Computed values

formula; symmetry; system; measured; theory; remark; result
As4Nb5Pd4; -; (110)-oriented film, about 7 Å thick, with Pt for the outermost Pd; -; hybrid DFT (HSE06); -; WF 4.50 eV
AgAuZr2; No. 123; (1 1 0) surface, 6.5 Å film; -; HSEsol+SOC; -; DOS within ~0.2 eV of EF 0.758 states/eV per atom
Al2B2Mn3; No. 65; (1 0 0) surface, 4.3 Å film; -; DFT-PBEsol; -; WF 4.26 eV
AsLi2Se4Tl; No. 121; -; -; AM05; -; cell volume per atom 25.1 Å3/atom
AuBaSn3; No. 107; (1 0 0) surface, 7.5 Å film; -; hybrid DFT (HSE06); -; WF 3.77 eV
CaLa2Ru; No. 12; neutral H_i defect, 24-atom cell; -; rev-vdW-DF2; -; DOS within ~0.4 eV of EF 0.789 states/eV per atom
YNi4P2; P42/mnm; -; -; DFT-PBEsol; -; cell volume per atom 12.5 Å3/atom
Fe2RhZr3; No. 123; (1 1 0) surface, 9.0 Å film; -; r²SCAN+rVV10; -; net spin moment 0.34 Bohr magnetons per atom
Cu3Au-type Pt3Sn; -; Be_Pt defect, 8.33% Be; -; DFT-PBEsol; -; DOS within ~0.4 eV of EF 0.358 states/eV per atom
Ag2Ga2GeO6; C2/m; -; -; DFT (r2SCAN); -; average nearest-neighbor distance around Ga (CN = 6) 1.997 Å
HfZr3P4; P3m1; neutral P interstitial, 32-atom cell; -; r²SCAN-L; -; DOS within ~0.4 eV of EF 0.425 states/eV per atom
Ag2IrZn5; No. 12; neutral V_Ir defect, 32-atom cell; -; DFT (r2SCAN); -; "average outward displacement of the defect's nearest neighbors -0.018 Å; maximum atomic displacement in the host lattice 0.141 Å"
In4MgPt; No. 140; (1 0 0) surface, 10.3 Å film; -; vdW-DF2; -; WF 4.26 eV
HfSe6SnTa; No. 146; -; -; HSE06+D3(BJ); -; DOS within ~0.4 eV of EF 0.180 states/eV per atom
Mg2O8SiSnZn2; No. 12; -; -; SevenNet-0 (machine-learned potential); -; "VRH shear modulus G 55.45 GPa; polycrystalline Young's modulus (Hill) 148.0 GPa; largest normal-mode wavenumber at the simulation cell's Brillouin-zone center 650.4 cm^-1; excess enthalpy over a mechanical mixture of Imma MgZnSnO4 and Imma MgZnSiO4 22.15 meV/atom; ν_VRH 0.334; isotropic aggregate VP 6.795 km/s"
Ba8Bi5Te; No. 82; P_Bi defect (site 2 of 2), 1 in 10; -; PET-OMat-S (machine-learned potential); -; substitution energy 0.05 eV
AuInSn; Cm; Pb substituting for In (site 2 of 4), 1 in 12; -; TM; -; DOS within ~0.4 eV of EF 0.376 states/eV per atom
AlB2-type zirconium diboride; -; S_B defect, 1 in 16; -; hybrid DFT (HSE06); -; DOS within ~0.4 eV of EF 0.224 states/eV per atom
NiBi3; Pnma; (010) surface, 10.2 Å film; -; DFT-PBEsol; -; DOS within ~0.2 eV of EF 0.375 states/eV per atom
MoTa5; No. 123; -; -; PBEsol+DMFT; -; "maximum long-time d-shell magnetic moment in the paramagnetic phase 0.124 μ_B; largest instantaneous d-shell magnetic moment 1.721 μ_B; quasiparticle mass enhancement 1/Z 1.020"
SbScTe4Tl2; No. 10; Cd_Tl defect (site 1 of 2), 1 in 8; -; r²SCAN+rVV10; -; substitution energy 0.68 eV
Ni4Pd; No. 139; -; -; DFT (r2SCAN); -; bulk modulus B0 207 GPa
AlBN2; No. 156; Be_B defect, 1 in 9; -; DFT (r2SCAN); -; "lattice constant a 2.871 Å; unit cell dimension c 4.666 Å; ⟨dNN⟩ at the dopant site 1.623 Å; relative change in mean atomic volume 1.376 %"
Y2CuGa; P4/mmm; Sn substituting for Ga, 1 in 8; -; hybrid DFT (HSE06); doubtful: it includes the strain energy of another functional's geometry; substitution energy -0.19 eV
MgNiSc; No. 123; -; -; HSEsol; -; DOS within ~0.2 eV of EF 0.496 states/eV per atom
ClLa5Sn3; No. 193; Br_Cl defect, 1 in 4; -; hybrid DFT (HSE06); -; DOS within ~0.4 eV of EF 0.629 states/eV per atom
Ba3Sc2Bi4; C2/m; neutral Sc-on-Bi antisite (3-fold site), 27-atom cell; -; DFT (r2SCAN); -; "calculated largest gap near EF 0.355 eV; calculated highest occupied to lowest unoccupied eigenvalue gap 0.355 eV"
Cu2Ga7Y3; No. 166; neutral B_i defect, 48-atom cell; -; DFT-PBEsol; -; DOS within ~0.4 eV of EF 0.328 states/eV per atom
Pb4S5Sn; No. 12; -; Pb0.8Sn0.2S (alloy, Pnma): band gap 1.22 eV (295 K, diffuse reflectance); hybrid DFT (HSE06); -; calculated band-gap energy 0.58 eV
PtTi; No. 123; (1 1 0) surface, 9.8 Å film; -; DFT (r2SCAN); -; "average nearest-neighbor distance 2.736 Å; vertical distance between the film's topmost and bottommost nuclei 8.329 Å; separation of the closest pair of atoms 2.684 Å"
PbCo2F6; P-31m; neutral Pb interstitial, 27-atom cell; -; DFT (r2SCAN); -; "net spin magnetisation per cell 18 μ_B; largest single-site spin moment (m_max) 2.675 μ_B"
monocalcium aluminate (CaAl2O4); No. 11; C_O defect (site 2 of 4), 1 in 32; -; hybrid DFT (HSE06); -; "calculated largest gap near EF 2.412 eV; calculated highest occupied to lowest unoccupied eigenvalue gap 2.412 eV; net spin magnetisation per cell 2 μ_B; largest single-site spin moment (m_max) 1.036 μ_B"